Computed values

crystal	symmetry	system	method	remark	result	experiment
WVS₄	-	ultrathin sheet, both in-plane lattice constants changed by +1.6%	SevenNet-0 (machine-learned potential)	-	lowest optical phonon at the zone centre (negative if imaginary) 104.8 cm⁻¹	-
BeHgZn₂Te₄	C2	(001) in-plane biaxial strain of +2.4%	DFT (LDA)	-	calculated smallest direct gap 0.605 eV	-
NaLiSb₂Se₄	Pmm2	+2% [001] uniaxial strain, lateral dimensions fixed	DFT (r2SCAN)	-	calculated smallest direct gap 0.457 eV	-
Ga₅AlN₆	Cm	-	vdW-DF-C09	-	volume 11.4 Å³ per atom	-
ordered In₀.₂Al₀.₈	R3̄m	-	PET-OMat-S (machine-learned potential)	-	shear modulus (Hill average) 13.62 GPa; Young's modulus (Hill average) 37.85 GPa; elastic constant C11 88.22 GPa; elastic constant C12 50.23 GPa; elastic constant C13 39.79 GPa; elastic constant C33 79.61 GPa	-
BiSbO₂Se₂	Cmmm	-	DFT (PBE)	-	volume 21.7 Å³ per atom	-
YSc₂N₃	C2/m	-	DFT (PBE)	doubtful: it includes the strain energy of another functional's geometry	energy relative to the Immm order -5.037 meV/atom	-
TaReMo₂P₄	Pmm2	(001) in-plane biaxial strain of +2%	DFT (PBE)	-	volume 15.1 Å³ per atom	-
Ag₆SiMoO₈	R3	(101̄0) in-plane biaxial strain of +0.75%	DFT (PBE)	-	mean electron effective mass 0.59 electron masses	-
Ag₂SeP	R3̄m	-	DFT (PBEsol)	-	density of states within about 0.2 eV of the Fermi level 0.501 states/eV per atom; mean Fermi velocity 7.239 10⁵ m/s	-
half-Heusler NiMnSb	-	under 15 GPa pressure	DFT (PBE)	-	density of states within about 0.2 eV of the Fermi level 0.282 states/eV per atom; mean Fermi velocity 7.261 10⁵ m/s; spin polarisation near the Fermi level 53.03 %; largest spin moment on one atom 3.422 μB	NiMnSb (F-43m) at ambient pressure: ordered moment = 3.85 μB (for Mn, XMCD sum rules)
CuFe₂Se₄	Fd3̄m	-	SevenNet-l3i5 (machine-learned potential)	-	bulk modulus 85 GPa	-
SiSn	R3m	-3% biaxial strain in the (0001) plane	DFT (PBEsol)	-	energy relative to the unstrained cell 23.14 meV/atom; mean in-plane stress, positive in tension -4.776 GPa	-
AgTaO3	R-3c	-	hybrid DFT (HSE06)	-	calculated smallest direct gap 3.297 eV	-
hexagonal ZnSe	-	+2.4% biaxial (101̄0) strain at constant perpendicular cell length	DFT (PBE)	-	lowest optical phonon at the zone centre (negative if imaginary) 54.01 cm⁻¹	-
antiperovskite Li3OBr	Pm-3m	-	SevenNet-0 (machine-learned potential)	without LO-TO splitting	highest zone-center phonon frequency 450 cm⁻¹	-